GFN1-xTB (tight binding) gives dhcp palladium (uniaxially strained by -0.8% along [11-20]) (remark: without LO-TO splitting) a top zone-centre optical mode of 189 cm-1.
r²SCAN gives Rb2GeF4Br2 in #139 ((100) plane strained biaxially by +2.25%, remaining dimensions unchanged) (remark: without LO-TO splitting) a top zone-centre optical mode of 578 cm-1.
r²SCAN predicts that Sr2La2O2Te3 in #12 (remark: without LO-TO splitting) has a top zone-centre optical mode of 527 cm-1.
r²SCAN predicts that manganese metastannate in #148 (in the MgSnO3 lattice) (remark: without LO-TO splitting) has a top zone-centre optical mode of 660 cm-1.
PBEsol predicts that cubic BaFeO3 (ε_biax = -1.2% in the (111) plane) (remark: without LO-TO splitting) has a top zone-centre optical mode of 472 cm-1.
PBEsol gives Fr2NaGaCl5F in I4mm (remark: without LO-TO splitting) a top zone-centre optical mode of 440 cm-1.
r²SCAN+D3(BJ) gives AgScSnO4 in #82 (remark: without LO-TO splitting) a top zone-centre optical mode of 756 cm-1.
SevenNet-0 (machine-learned potential) gives A15 V3As in Pm-3n (remark: without LO-TO splitting) a top zone-centre optical mode of 229 cm-1.
PBEsol+D3(BJ) predicts that GaAl3As2Sb2 in P3m1 (remark: without LO-TO splitting) has a top zone-centre optical mode of 370 cm-1.
Measurements on COS (R3m) find a highest zone-centre phonon of 2004 cm⁻¹ (film, 65 K, infrared transmission at normal incidence). MACE-MPA-0+D3(BJ) (machine-learned potential) predicts that COS in R3m (at 1.5 GPa) (remark: without LO-TO splitting) has a top zone-centre optical mode of 1996 cm-1.
PET-OMat-S (machine-learned potential) predicts that Y3Au2In in P4/mmm (+2% biaxial strain in the (100) plane, other dimensions held) (remark: without LO-TO splitting) has a top zone-centre optical mode of 146 cm-1.
PBEsol gives MgZrPtAg in #216 (remark: without LO-TO splitting) a top zone-centre optical mode of 258 cm-1.
PBEsol predicts that TaTiSi2C4 in #156 (remark: without LO-TO splitting) has a top zone-centre optical mode of 822 cm-1.
MACE-MPA-0+D3(BJ) (machine-learned potential) predicts that CsCuSe in #63 (ε = +2.4% along [100], all other strain components zero) (remark: without LO-TO splitting) has a top zone-centre optical mode of 322 cm-1.
PBEsol predicts that IrRhZnGa in #216 (remark: without LO-TO splitting) has a top zone-centre optical mode of 222 cm-1.
EAM (force field) gives Fe2CoPt3 in #10 (remark: without LO-TO splitting) a top zone-centre optical mode of 239 cm-1.
r²SCAN predicts that zirconium monogermanide in #63 (remark: without LO-TO splitting) has a top zone-centre optical mode of 250 cm-1.
SevenNet-l3i5 (machine-learned potential) gives La2Pt4ZnAg3 in C222 (remark: without LO-TO splitting) a top zone-centre optical mode of 172 cm-1.
r²SCAN predicts that Ag5Pd in #155 (in the Ag5In lattice) (remark: without LO-TO splitting) has a top zone-centre optical mode of 146 cm-1.
r²SCAN predicts that BaPdCdGa in #160 (uniaxially strained by -1% along [0001]) (remark: without LO-TO splitting) has a top zone-centre optical mode of 164 cm-1.
r²SCAN predicts that Sr2N2Cl in #15 (ε_biax = -1% in the (001) plane) (remark: without LO-TO splitting) has a top zone-centre optical mode of 1271 cm-1.
PET-MAD-S 1.6 (machine-learned potential) predicts that scandium monogermanide in #63 (ε_biax = +1.6% in the (001) plane) (remark: without LO-TO splitting) has a top zone-centre optical mode of 256 cm-1.
PBEsol predicts that Pb2Fe2OS2F2 in #139 (in the Ba2Fe2OS2F2 lattice) (remark: without LO-TO splitting) has a top zone-centre optical mode of 448 cm-1.
PBEsol predicts that MgLaPtAu in #160 (remark: without LO-TO splitting) has a top zone-centre optical mode of 285 cm-1.
rVV10 predicts that IO2F in Cc (+1% biaxial strain in the (010) plane) (remark: without LO-TO splitting) has a top zone-centre optical mode of 818 cm-1.
When GaSb (F-43m) is measured, the highest zone-centre phonon is 226 cm⁻¹ (by Raman scattering, on a bulk sample). PBEsol gives gallium antimonide in #136 (remark: without LO-TO splitting) a top zone-centre optical mode of 231 cm-1.
r²SCAN gives ε-Ag3Sn in Pmmn (+1.5% uniaxial strain along [010]) (remark: without LO-TO splitting) a top zone-centre optical mode of 153 cm-1.
In experiments on Cu2ZnSnS4 (I-4), the highest zone-centre phonon is 352 cm⁻¹ (single crystal, polarised Raman scattering). HSE12s gives copper zinc tin sulfide in #82 (remark: without LO-TO splitting) a top zone-centre optical mode of 360 cm-1.
LDA gives WSi in #129 (remark: without LO-TO splitting) a top zone-centre optical mode of 389 cm-1.
PET-OMat-S (machine-learned potential) gives HgSb2Te2Cl2 in #12 (remark: without LO-TO splitting) a top zone-centre optical mode of 175 cm-1.
PBEsol predicts that Ti3Ru in Cmcm (remark: without LO-TO splitting) has a top zone-centre optical mode of 308 cm-1.
r²SCAN predicts that ordered Cd0.125Hg0.5Zn0.375S in #156 (remark: without LO-TO splitting) has a top zone-centre optical mode of 332 cm-1.